Computed values

## cesium monoxide (R-3m, #166)
PET-OMat-S (machine-learned potential) results
V/N: 39.2 Å³ per atom
observed: volume = 33.10 Å³/atom (diffraction)